Simulation summary

Cd2Zn2TeS3 (space group Cm)
functional: GGA-PBEsol
Voigt–Reuss–Hill shear modulus: 22.22 GPa
aggregate Young's modulus Y (VRH): 59.42 GPa
isotropic Poisson ratio (VRH): 0.337
longitudinal wave speed cL in a polycrystal: 4.233 km s⁻¹
transverse elastic wave velocity in the polycrystal: 2.100 km s⁻¹

GeSi7 (space group P3m1), under biaxial strain of -1% in the (10-10) plane
functional: r2SCANh
calculated Eg (direct): 1.561 eV

In2BiSe (space group R-3m)
functional: PET-OMat-S (machine-learned potential)
frequency of the lowest Γ-point optical mode (negative values denote imaginary frequencies): 59.06 cm^-1

Ga4N3P (space group P3m1)
functional: rSCAN
density of states N(E) averaged over approximately EF ± 0.2 eV: 0.048 states/eV per atom

WPd3Cu2 (space group P4/mmm)
functional: GGA-PBEsol
resistivity–mean free path product in the basal plane: 8.878 10⁻¹⁶ Ω m²
out-of-plane (c-axis) ρλ product: 10.89 10⁻¹⁶ Ω m²
isotropic Poisson ratio (VRH): 0.330
longitudinal wave speed cL in a polycrystal: 4.993 km s⁻¹
transverse elastic wave velocity in the polycrystal: 2.518 km s⁻¹
elastic Debye temperature θD: 351.9 K

Y4Au3Cd (space group P4/mmm)
functional: vdW-DF2
E_form: -0.8 eV/atom

Zr3Ge3N8 (space group R-3m)
functional: HSE
calculated Eg (direct): 2.663 eV

FeBi2 (space group Pnnm)
functional: BEEF-vdW
density of states N(E) averaged over approximately EF ± 0.2 eV: 0.817 states/eV per atom
spin polarisation near the Fermi level: -32.86 %
maximum local spin moment: 1.938 μB

BaSn2S3 (space group P-3m1)
functional: TM
volume: 27 Å³/atom
experiment: BaSn2S3 (P21/m): volume = 26.70 Å³/atom (diffraction)

AuNiTe2 (space group R-3m)
functional: GGA-PBEsol
bulk modulus B0: 99 GPa

BeMg2CdTe4 (space group Cm)
functional: r2SCAN-L
volume: 31 Å³/atom

ZrSeTe (space group C2/m), +1.6% [100] uniaxial strain
functional: rVV10
volume: 29 Å³/atom

BeZn3SeTeS2 (space group Pmm2)
functional: r²SCAN
electron band mass: 0.25 mₑ

MgCd3S4 (space group P-43m), (001)-plane biaxial strain: -2.4%, cell clamped out of plane
functional: GGA-PBEsol
calculated Eg (direct): 1.655 eV

CdAg2ZrS4 (space group I-4)
functional: r²SCAN
volume: 25 Å³/atom

CdB2TiO6 (space group R-3)
functional: GGA-PBEsol
electron band mass: 2.06 mₑ

GaAl6N3P4 (space group R3m)
functional: PET-MAD-S 1.6 (machine-learned potential)
E_form: -0.7 eV/atom

SrCaCd2Sn2 (space group P3m1), in the unit cell of SrCaZn2Sn2
functional: r²SCAN
remark: doubtful: it relaxed to a cell whose proportions differ from the given one's by over 8%
calculated VBM–CBM gap: 0.0 eV

AZTS (Ag2ZnSnS4) (space group I-42m), under biaxial strain of -1% in the (110) plane
functional: HSE
lattice constant a: 5.512 Å
lattice parameter c: 12.10 Å
density ρ: 4.772 g/cc
mean nearest-neighbour distance: 2.415 Å
smallest first-neighbour distance of silver: 2.545 Å
longest Ag–neighbour distance in the first coordination sphere: 2.554 Å
experiment: unstrained Ag2ZnSnS4 (pirquitasite, I-4): density = 4.822 g/cm³ (X-ray density, natural mineral); unstrained Ag2ZnSnS4 (pirquitasite, stannite type, I-42m): a = 5.786, c = 10.829 Å

Sn2Sb2Te5 (space group Cm)
functional: HSE
E_form: -0.2 eV/atom

L12 PtNi3, under biaxial strain of +2% in the (110) plane
functional: DFT-LDA
magnetization M: 0.5 Bohr magnetons per atom
experiment: unstrained PtNi3 (Cu3Au type, Pm-3m): saturation moment per atom = 0.415 μB (0 K, ordered state)

CsInSe2 (space group I-4m2)
functional: HSE
calculated Eg (direct): 2.029 eV

Nb2TaTiSi2 (space group Immm)
functional: r²SCAN
density ρ: 8.067 g/cc
mean nearest-neighbour distance: 2.636 Å
avg. distance from Ti to its 8 NNs: 2.630 Å
avg. distance from Ta to its 8 NNs: 2.652 Å

A15 Nb3Rh
functional: optPBE-vdW
density of states N(E) averaged over approximately EF ± 0.2 eV: 0.811 states/eV per atom